r²SCAN run on strontium osmium oxide SrOsO₃ [Pm-3m] finished: volume = 12 Å³ per atom
r2SCAN+rVV10 run on Zr₂BN [R-3m] finished: volume = 13 Å³ per atom
r2SCAN+rVV10 run on PdSnS [Pmn21] finished: volume = 20 Å³ per atom
r²SCAN run on lithium lead oxide Li₈PbO₆ [R-3] finished: volume = 9 Å³ per atom [lab value: volume = 9.24 Å³/atom (diffraction)]